With HSE06, we obtain for the (100) surface of alpha-cristobalite SiO2 [P41212] (10.2 Å film) a calculated band gap of 3.8 eV. In the lab, bulk SiO2 (phase not stated) shows a band gap of 9.2 eV.
Calculations on the CoFe₃B₂ (110) surface [Fmm2, No. 42] (film thickness 3.5 Å) with LDA yield a calculated band gap of 0.0 eV.
With HSE06@PBE, we obtain for a (110) film of PbSe (about 13 Å thick, with Cd for the outermost Pb) a calculated band gap of 0.7 eV.
With HSE06, we obtain for ordered LiTa₀.₅Nb₀.₅O₃ [R3, No. 146] a calculated band gap of 5.0 eV.
With PBEsol, we obtain for a nanosheet of ordered Mo₀.₇₅W₀.₂₅SSe a calculated band gap of 1.7 eV.
Calculations on the (110) surface of SnSiO4 [C2221] (15.3 Å film) with HSE06@PBE yield a calculated band gap of 4.4 eV.
Calculations on ordered AlTa₀.₅Nb₀.₅O₄ [Cm, No. 8] with PBEsol yield a calculated band gap of 3.0 eV.
With HSE06@PBE, we obtain for the AlInS₃ (101̄0) surface [P6₃/mmc, No. 194] (film thickness 13.5 Å) a calculated band gap of 1.8 eV.
With PBE, we obtain for the (001) surface of HfTa2C3 [Immm] (4.8 Å film) a calculated band gap of 0.0 eV.
Calculations on the WNbO₄ (100) surface [Cmmm, No. 65] (film thickness 3.5 Å) with PBE yield a calculated band gap of 0.0 eV.
With HSE06@PBE, we obtain for the (110) surface of 3C-SiC [F-43m] (20.1 Å film, hydrogen-capped) a calculated band gap of 2.5 eV. In the lab, bulk SiC (β (cubic, diamond-type), F-43m) shows a band gap of 2.2 eV.
Calculations on a sheet of Ge4S2SeTe [Pm] (1 layer) with rev-vdW-DF2 yield a calculated band gap of 1.1 eV.
Calculations on a nanosheet of BN [P6̄m2, No. 187] (number of layers: 3) with HSE06@PBE yield a calculated band gap of 5.7 eV. In the lab, BN (P-6m2) shows an optical gap of 5.83 eV (film, 1 layer, UV-vis absorption).
With HSE06, we obtain for the (11-20) surface of CaGa2As2 [R-3m] (8.1 Å film) a calculated band gap of 0.7 eV.
Calculations on ordered MgGe₀.₅Si₀.₅N₂ [Pc, No. 7] with PBE yield a calculated band gap of 3.4 eV.
Calculations on Al₂GaAs₃ [P3m1, No. 156] with PBE yield a calculated band gap of 1.2 eV.
Calculations on BaSrHfZrO6 [I-4] with PBE yield a calculated band gap of 3.7 eV.
With r2SCAN+D3(BJ), we obtain for SnZr₂HfS₈ [Cm, No. 8] a calculated band gap of 1.0 eV.
Calculations on In2Ga2As2SbP [Pm] with PBEsol0 yield a calculated band gap of 0.4 eV.
With GW (G₀W₀@PBE), we obtain for ordered Sn₀.₅Si₀.₅ [P6₃mc, No. 186] a calculated band gap of 0.5 eV.
Calculations on a (110) film of GaN (about 8 Å thick, with B for the outermost Ga) with LAK yield a calculated band gap of 1.5 eV.
With PBEsol, we obtain for ordered Ga₀.₆Al₀.₄As₀.₆Sb₀.₄ [R3m, No. 160] a calculated band gap of 0.0 eV.
With vdW-DF-cx, we obtain for a sheet of Sb2Se2Te [R3m] (1 layer) a calculated band gap of 0.7 eV.
Calculations on T′-CuNd₂O₄ [I4/mmm, No. 139] with HSE06 yield a calculated band gap of 0.0 eV.
Calculations on SnGe₂Te₃ [Cm, No. 8] with HSE06@PBE yield a calculated band gap of 0.4 eV.
With LDA, we obtain for GaAl₅PAs₂Sb₃ [Pm, No. 6] a calculated band gap of 0.6 eV.
Calculations on α-alane (AlH₃) with r2SCAN+D3(BJ) yield a calculated band gap of 2.8 eV. Measurements on it find an optical gap of 3.72 eV (powder, UV-vis diffuse reflectance absorption edge).
Calculations on Sn2Si3CGe4 [Cm] with HSE06 (remark: doubtful: the step to a band edge, which was taken from another method's bands, may not hold here) yield a calculated band gap of 0.0 eV.
With PBE, we obtain for the ordered Sb₂Se₀.₅Te₂.₅ (010) surface [C2/m, No. 12] (film thickness 4.2 Å) a calculated band gap of 1.4 eV.
Calculations on MgGe2O5 [P-1] with mBJ yield a calculated band gap of 4.8 eV.
With LDA, we obtain for SnPbGeTe₄ [R3m, No. 160] a calculated band gap of 0.0 eV.
Calculations on a nanosheet of ordered W₀.₅Mo₀.₅Se₁.₅Te₀.₅ with PBE yield a calculated band gap of 1.3 eV.